Calculated properties

1. CdLa2Si2 (space group C2/m): r2SCAN density of electronic states g(E) within roughly 0.2 eV on either side of the Fermi level 0.284 states/eV per atom
2. CrHfN (space group P4/nmm), uniaxially strained by +2% along [001]: HSE06 density of electronic states g(E) within roughly 0.2 eV on either side of the Fermi level 0.304 states/eV per atom, strain energy per atom 5.751 meV/atom, uniaxial stress σ (positive in tension) 7.443 GPa
3. Pd3SeS5 (space group R3), under biaxial strain of -1% in the (0001) plane: v2-sregTM density of electronic states g(E) within roughly 0.2 eV on either side of the Fermi level 0.284 states/eV per atom
4. Heusler AlCo2Nb, uniaxially strained by -1.5% along [001]: HSE06 density of electronic states g(E) within roughly 0.2 eV on either side of the Fermi level 0.160 states/eV per atom, spin polarization near the Fermi level 67.63 %, largest local spin magnetic moment μ_spin 1.349 Bohr magnetons [measured: unstrained AlCo2Nb (Fm-3m): ordered moment = 0.67 μB (for Co)]